Ni (Fd3̄m, #227), at p = 4.5 GPa by MEAM (force field) => relative enthalpy ΔH (vs. HCP) 395.8 meV/atom
W₃MoS₂Se₆ (P3m1, #156) by GFN1-xTB (tight binding) => average volume per atom 18.5 Å³ per atom
LiAg₂Al (Fm3̄m, #225) by PET-OMat-S (machine-learned potential) => Hill-averaged shear modulus G_H 34.45 GPa, E_VRH 88.98 GPa, elastic stiffness coefficient c11 94.05 GPa, elastic stiffness coefficient c12 59.64 GPa, elastic stiffness coefficient c44 54.66 GPa, Hill-averaged Poisson ratio 0.291
HfPtS₄ (P2/m, #10), +3% [100] uniaxial strain, lateral dimensions fixed by PBE+D3(BJ) => conduction-band effective mass 0.43 m₀
Hf₂S₂TeSe (P3m1, #156) by PBE+D3(BJ) => ρ 7.230 g/cm³, mean nearest-neighbor separation 2.617 Å, a 3.693 Å, cell length c 24.40 Å, ⟨d⟩ from the Hf site to its 6 NNs 2.657 Å
KCoF₃ (P4/mmm, #123) by LDA+U => maximum site-projected spin moment 2.686 μ_B [experiment: ordered moment = 3.33 μB (powder, for Co, neutron diffraction)]
LaBiAl₂O₆ (I4̄2m, #121), cell parameters taken from LaYAl₂O₆ by HSE => theoretical band gap 3.77 eV
GeBi₂Se₂Te₂ (Pmm2, #25) by HSE (remark: doubtful: the step to a band edge, which was taken from another method's bands, may not hold here) => theoretical min. direct gap 0.566 eV